(C6H10N2)Cl2 (P-1): calculated and measured properties

### Volume
| source | value | notes |
|---|---|---|
| r²SCAN+rVV10 | 9.56 Å³/atom | calculated |
| experiment | 9.82 Å³/atom | 100 K, diffraction |